Computed values

BiSn5Y8 in I-4, No. 82, neutral point defect Y_Sn (site 2 of 2), relative to the pure elements, supercell of 28 atoms | HSE06 hybrid DFT (remark: doubtful: it includes the strain energy of another functional's geometry) | formation enthalpy: 4.1 eV
NbCoSi in F-43m, Ni substituting for Co, 1 in 16 | r2SCAN meta-GGA (remark: doubtful: the moment doesn't fit the electron count, so bands are partly filled on this k-mesh) | calculated largest Eg near the Fermi energy: 1.038 eV | calculated HOMO-LUMO gap: 0.000 eV
VMoSr4O8 in Cmmm, No. 65, neutral point defect v_O (next to 1 Mo), cell size N_atoms = 28 | r2SCAN meta-GGA | largest atomic shift in the host crystal: 0.098 Å
ordered Sn0.375Ge0.5625Si0.0625 in Cm, No. 8 | DFT-LDA | electronic density of states near the Fermi level (within about 0.4 eV): 0.125 states/eV per atom
SrIrGe3 in I4mm, (100) surface, 6.7 Å film | r2SCAN meta-GGA | surface energy γ: 0.9 J m⁻²
WAlLaO6 in P312, No. 149, (11-20) facet, thickness t = 10.1 Å | PET-OMat-S (machine-learned potential) | surface energy γ: 1.1 J m⁻²
Sr2Ag in I4/mcm, (101) surface, 7.9 Å film | HSE06 hybrid DFT | work function φ: 2.5 eV
MoTa3 in Pmma, No. 51, (100) facet, thickness t = 4.6 Å | vdW-DF-cx | electronic density of states near the Fermi level (within about 0.2 eV): 1.281 states/eV per atom
CuPdPtFe in I-4m2, No. 119, point defect Ni_Pt, substitution level 1/8 | r2SCAN meta-GGA | unit-cell parameter a: 3.929 Å | cell length c: 6.966 Å | mean dopant–neighbour distance over the 12 closest atoms: 2.634 Å | ΔV_atom/V_atom: -1.057 %
Ga5NiIr6, slab cut parallel to the (001) plane, slab thickness ca. 13 Å, Miller indices {110} in the underlying cubic lattice, In substitution at the outermost Ga positions | DFT (PBEsol) | work function φ: 4.7 eV
Zn6Mg6Ca in P6/mmm, No. 191 | PET-OMAD-S (machine-learned potential) | polycrystalline shear modulus in the Voigt-Reuss-Hill approximation: 28.36 GPa | aggregate Young's modulus Y (VRH): 71.75 GPa | second-order elastic constant C11: 94.08 GPa | second-order elastic constant C12: 37.08 GPa | second-order elastic constant C13: 22.23 GPa | second-order elastic constant C33: 106.8 GPa
ordered Cd0.8Zn0.2S0.2Te0.5Se0.3 in C2, No. 5 | DFT (PBEsol) | harmonic average of the effective mass of holes over crystal directions: 0.161 m0 | excess enthalpy over a mechanical mixture of Imm2 Cd4ZnSTe4 and Imm2 Cd4ZnSSe4: 4.622 meV/atom
VRbBr3 in P63/mmc, No. 194 | DFT (PBEsol) | atomic volume: 29 Å³ per atom; vs lab value: volume 29.85 Å³/atom (diffraction)
Ni4ZrTi2Si4 in Immm, No. 71 | r2SCAN meta-GGA | formation energy: -0.9 eV per atom
SnTi2S6 in P-31m, No. 162 | DFT-LDA | atomic volume: 19 Å³ per atom
AgAu2Pd9 in P4/mmm, No. 123, point defect In_Au, substitution level 1/4 | PBEsol+DMFT | largest persistent d-electron local moment in the paramagnet: 0.093 Bohr magnetons | largest instantaneous d-shell magnetic moment: 0.693 Bohr magnetons